When hexagonal ordered Si0.5Ge0.5 (P6_3/mmc) is calculated with GFN1-xTB (tight binding), the average volume per atom is 18.6 Å^3/atom.

We ran MACE-MPA-0 (machine-learned potential) on orthorhombic ordered Sc0.6Al0.2Ga0.2N (Imm2) (+1.5% biaxial strain in the (010) plane) and found that its average volume per atom is 10.8 Å^3/atom.

When WMoN2 (P-3m1) is calculated with PET-OMAD-S (machine-learned potential), the average volume per atom is 9.9 Å^3/atom.

We ran PBEsol+U on Cu3N (Pm-3m) (-3.6% uniaxial strain along [001]) and found that its average volume per atom is 13.4 Å^3/atom. In the lab, unstrained Cu3N (Pm-3m) shows a volume of 13.87 Å³/atom (diffraction).

When rhombohedral GaAlO3 (R-3) is calculated with PBE, the average volume per atom is 9.4 Å^3/atom.

When trigonal SnO2 (P3_121) is calculated with LDA, the average volume per atom is 14.5 Å^3/atom. Experiment gives SnO2 (P42/mnm) a volume of 11.91 Å³/atom (diffraction).

We ran MACE-MPA-0 (machine-learned potential) on hexagonal Ba3BAsO3 (P6_3/mmc) and found that its average volume per atom is 23.2 Å^3/atom. In experiments on it, the volume is 22.50 Å³/atom (diffraction).

When tetragonal Al2Ga2B3As7 (I-4m2) is calculated with PBEsol, the average volume per atom is 18.6 Å^3/atom.

We ran PBEsol+D3(BJ) on sphalerite (ZnS) and found that its average volume per atom is 18.6 Å^3/atom. In the lab, it shows a volume of 19.84 Å³/atom (diffraction).

When trigonal Cr3Mo4TiN8 (P3m1) (-3% biaxial strain in the (0001) plane) is calculated with PBEsol, the average volume per atom is 8.7 Å^3/atom.

We ran PBE on monoclinic ordered Ta0.5Nb0.5P (C2) and found that its average volume per atom is 15.9 Å^3/atom.

When CdMgS2 (R3m) (+1% biaxial strain in the (0001) plane) is calculated with PBE, the average volume per atom is 24.9 Å^3/atom.

We ran PBEsol on NaLiCu2O2 (Immm) and found that its average volume per atom is 13.3 Å^3/atom.

We ran PBE on 3C-Ag and found that its average volume per atom is 17.8 Å^3/atom. As measured, Ag (Fm-3m) has a volume of 16.87 Å³/atom (diffraction).

We ran EAM (force field) on Al2Cu (P-3m1) (remark: doubtful: it relaxed to a cell whose proportions differ from the given one's by over 8%) and found that its average volume per atom is 15.2 Å^3/atom. As measured, Al2Cu (I4/mcm) has a volume of 14.96 Å³/atom (diffraction).

When calcite-type VBO3 is calculated with MACE-MPA-0 (machine-learned potential), the average volume per atom is 9.4 Å^3/atom. Experimentally, it has a volume of 8.64 Å³/atom (diffraction).

When rhombohedral YGd (R-3m) is calculated with PET-OMat-S (machine-learned potential) (remark: not the ground state), the average volume per atom is 32.6 Å^3/atom.

We ran PBEsol on BaPbZr2O6 (Pmm2) (-1.6% uniaxial strain along [001]) and found that its average volume per atom is 14.5 Å^3/atom.

We ran PET-OMat-S (machine-learned potential) on tetragonal InB2P2As (I-4m2) and found that its average volume per atom is 16.6 Å^3/atom.

When PbSb2O6-type CaSb2O6 is calculated with LDA, the average volume per atom is 13.2 Å^3/atom. Experiment gives CaSb2O6 (P-31m) a volume of 13.27 Å³/atom (294 K, diffraction).

We ran PBEsol on orthorhombic VNb2Si6 (C222) and found that its average volume per atom is 13.8 Å^3/atom.

We ran PBE on trigonal GeHfCSn (P3m1) and found that its average volume per atom is 19.9 Å^3/atom.

When Ba2TiSi2O8 (P4bm) (-2.25% biaxial strain in the (100) plane) is calculated with LDA, the average volume per atom is 13.7 Å^3/atom. When unstrained Ba2TiSi2O8 (P4bm) is measured, the volume is 14.55 Å³/atom (diffraction).

We ran r2SCAN on hexagonal BiCu3PAs2 (P-6m2) and found that its average volume per atom is 24.5 Å^3/atom.

When trigonal NbTa4HfC6 (P3m1) (+1.2% uniaxial strain along [11-20]) is calculated with PET-OMat-S (machine-learned potential), the average volume per atom is 11.5 Å^3/atom.

We ran PBE on hexagonal BiGaMn6 (P-6m2) and found that its average volume per atom is 13.6 Å^3/atom.

When TaC (P63/mmc) is calculated with PET-OMAD-S (machine-learned potential), the average volume per atom is 12.9 Å^3/atom. As measured, TaC (Fm-3m) has a volume of 11.04 Å³/atom (diffraction).

We ran PBE on In3P2As (C222) and found that its average volume per atom is 27.3 Å^3/atom.

We ran CHGNet 0.3.0 (machine-learned potential) on antifluorite Rb2Se (Fm-3m) (at 1 GPa) and found that its average volume per atom is 41.9 Å^3/atom. When Rb2Se (Fm-3m) at ambient pressure is measured, the volume is 42.97 Å³/atom (diffraction).

When Ca3V6Cu2Al (C2/m) is calculated with PBE, the average volume per atom is 18.4 Å^3/atom.

When rhombohedral ordered Cd0.5Hg0.5Te (R3m) is calculated with revPBE+D3, the average volume per atom is 35.5 Å^3/atom.

When TaNbW2 (F-43m) (at 6 GPa) is calculated with PET-OMAD-S (machine-learned potential), the average volume per atom is 16.1 Å^3/atom.